At the LDA level, the potassium yttrium indium arsenide KYIn2As2 in Pmm2 (at 3 GPa) shows an atomic volume of 24 Å³/atom.
According to r2SCAN, the Nb-W-Al compound NbWAl10 in P312 ((0001) plane strained biaxially by +3%) has an atomic volume of 16 Å³/atom.
At the MACE-MPA-0 (machine-learned potential) level, Sr2HfTiO6 in P4/mmm shows an atomic volume of 13 Å³/atom.
At the PBE level, MoTi2VO8 in Cmm2 shows an atomic volume of 11 Å³/atom.
According to PET-OMat-S (machine-learned potential), the indium gallium aluminum antimonide InGaAl2Sb4 in Cm (+0.5% uniaxial deformation along [001]) has an atomic volume of 32 Å³/atom.
At the PBEsol level, the tungsten molybdenum nitride W2Mo5N7 in P-6m2 ((0001) plane strained biaxially by +2%) shows an atomic volume of 10 Å³/atom.
Measurements on unstrained NiAl (Pm-3m) find a volume of 11.96 Å³/atom (diffraction). According to PBE, the Ni-Al compound NiAl in R-3m ((0001) plane strained biaxially by +1.5%) has an atomic volume of 13 Å³/atom.
At the PBEsol level, the magnesium zinc oxide MgZnO2 in R-3m (+1% uniaxial deformation along [11-20]) shows an atomic volume of 10 Å³/atom.
In the lab, unstrained InP (F-43m) shows a volume of 25.27 Å³/atom (diffraction). At the PBE level, wurtzite InP in P6_3mc (-1.6% uniaxial deformation along [1-100]) shows an atomic volume of 26 Å³/atom.
At the PBEsol+D3 level, the cadmium mercury sulfide CdHg2S3 in Cm shows an atomic volume of 25 Å³/atom.
At the r2SCAN level, Zr2CSn MAX phase in P6_3/mmc (-0.8% uniaxial deformation along [11-20]) shows an atomic volume of 18 Å³/atom.
Experimentally, LiAsSe2 (Cc) has a volume of 21.74 Å³/atom (100 K, diffraction). According to r2SCAN, LiAsSe2 in P4/mmm has an atomic volume of 20 Å³/atom.
Experiment gives Fe (Fm-3m) a volume of 11.58 Å³/atom (diffraction). At the PET-OMat-S (machine-learned potential) level, fcc Fe in Fm-3m (remark: not the ground state) shows an atomic volume of 10 Å³/atom.
Measurements on unstrained CuBiS2 (Pnma) find a volume of 21.85 Å³/atom (diffraction). At the PET-OMAD-S (machine-learned potential) level, the copper bismuth sulfide CuBiS2 in Pnma (-3% uniaxial deformation along [100]) shows an atomic volume of 21 Å³/atom.
At the MACE-MPA-0 (machine-learned potential) level, Ge5SiN8 in R-3m ((10-10) plane strained biaxially by -2%) shows an atomic volume of 10 Å³/atom.
At the r2SCAN level, CaHgOS in P6_3mc ((0001) plane strained biaxially by +0.8%) shows an atomic volume of 20 Å³/atom.
According to PET-OMat-S (machine-learned potential), the Ni-Cu compound NiCu5 in P4/mmm has an atomic volume of 12 Å³/atom.
At the PBEsol level, the titanium tin sulfide TiSn3S8 in Cmmm (at 1.5 GPa) shows an atomic volume of 21 Å³/atom.
According to MACE-MPA-0 (machine-learned potential), the hafnium tantalum tungsten carbide HfTa2WC4 in R3m ((0001) plane strained biaxially by -3%) has an atomic volume of 11 Å³/atom.
As measured, PbS (Fm-3m) has a volume of 25.91 Å³/atom (150 K, diffraction). According to r2SCAN, galena (PbS) in Fm-3m has an atomic volume of 27 Å³/atom.
Experiment gives unstrained Ru (P63/mmc) a volume of 13.57 Å³/atom (diffraction). At the EAM (force field) level, hexagonal close-packed Ru ((0001) plane strained biaxially by +1.5%) shows an atomic volume of 14 Å³/atom.
At the r²SCAN+D3(BJ) level, Sn4S5Se3 in Pm (Pm chemical order, 54% hetero-pairs) shows an atomic volume of 24 Å³/atom.
According to PET-OMat-S (machine-learned potential), the hafnium tungsten nitride HfWN2 in P-6m2 (-3% uniaxial deformation along [1-100]) has an atomic volume of 11 Å³/atom.
According to MACE-MPA-0+D3(BJ) (machine-learned potential), 1T-HfSe2 ((0001) plane strained biaxially by +2%) has an atomic volume of 25 Å³/atom.